Computed values

TaVCN (P3m1)
functional: MACE-MPA-0 (machine-learned potential)
bulk modulus: 279 GPa

Fe4 Pd1 Ru1 (Cmmm, #65), superlattice period 1 + 1
functional: MACE-MPA-0 (machine-learned potential)
bulk modulus: 184 GPa

Y2Al2SiGe (C2/m), 2 + 2 superlattice
functional: PET-OMAD-S (machine-learned potential)
bulk modulus: 86 GPa

Au3 Cu1 Sb2 Sn2 (P2/m, #10), superlattice period 1 + 1
functional: PET-OMAD-S (machine-learned potential)
bulk modulus: 89 GPa

C4 Hf1 Nb1 Ta2 V2 (Pc, #7), superlattice period 2 + 2
functional: MACE-MPA-0 (machine-learned potential)
bulk modulus: 252 GPa

ordered Hg0.5Mg0.25Zn0.25S (P3m1, #156), superlattice period 1 + 1
functional: PET-OMat-S (machine-learned potential)
bulk modulus: 53 GPa

Al1 Cd1 Ga1 S4 (P2, #3), superlattice period 2 + 2
functional: SevenNet-0 (machine-learned potential)
bulk modulus: 35 GPa

Ag1 Cu1 In1 Ni1 (P4/mmm, #123), superlattice period 1 + 1
functional: GGA-PBE
bulk modulus: 112 GPa

B4 Fe2 Ni1 Pt1 (Pm, #6), superlattice period 1 + 1
functional: PET-OMat-S (machine-learned potential)
bulk modulus: 247 GPa

Br6 Ce1 La1 (P-6, #174)
functional: MACE-MPA-0 (machine-learned potential)
bulk modulus: 24 GPa

Mo1 Ta1 Zr1 (Cmme, #67), superlattice period 2 + 2
functional: EAM (force field)
remark: doubtful: it relaxed to a cell whose proportions differ from the given one's by over 8%
bulk modulus: 174 GPa

ordered Si0.5Ge0.5 (I-4m2, #119), superlattice period 3 + 3
functional: GGA-PBE
bulk modulus: 75 GPa

Fe2 Pd1 (I4/mmm, #139)
functional: MACE-MPA-0 (machine-learned potential)
bulk modulus: 144 GPa

KAgTa2O6 (P4/mmm), 1 + 1 superlattice
functional: GGA-PBE
bulk modulus: 196 GPa

CuAu-ordered GaSb0.5As0.5 (P-4m2, #115), superlattice period 1 + 1
functional: r²SCAN
remark: doubtful: the k-mesh, or the interpolation on it, may be too coarse
bulk modulus: 61 GPa

AlSb (F-43m)
functional: LDA
bulk modulus: 57 GPa
experimental value: bulk modulus 58.2 GPa

Ge2 Ni2 Pd1 Ru1 Si2 (Pm, #6), superlattice period 1 + 1
functional: MACE-MPA-0 (machine-learned potential)
bulk modulus: 150 GPa

Co2Ni2Si3Ge (Pm), 1 + 1 superlattice
functional: GFN1-xTB (tight binding)
bulk modulus: 125 GPa

InMgSiN3 (Cc)
functional: PET-OMat-S+D3(BJ) (machine-learned potential)
bulk modulus: 156 GPa

Al2 In2 N1 P1 Sb2 (P3m1, #156), superlattice period 1 + 1
functional: MACE-MPA-0 (machine-learned potential)
bulk modulus: 60 GPa

Au1 Na1 O1 Rb2 (P4/mmm, #123)
functional: GGA-PBEsol
bulk modulus: 22 GPa

MgCdGe2As4 (P2221), 2 + 2 superlattice
functional: MACE-MPA-0 (machine-learned potential)
bulk modulus: 55 GPa

zinc-blende GaAs (F-43m)
functional: GFN1-xTB (tight binding)
bulk modulus: 56 GPa
experimental value: bulk modulus 75.2 GPa (300 K)

Ag1 Au1 Ba2 Bi2 (P-6m2, #187), superlattice period 1 + 1
functional: GGA-PBE
bulk modulus: 37 GPa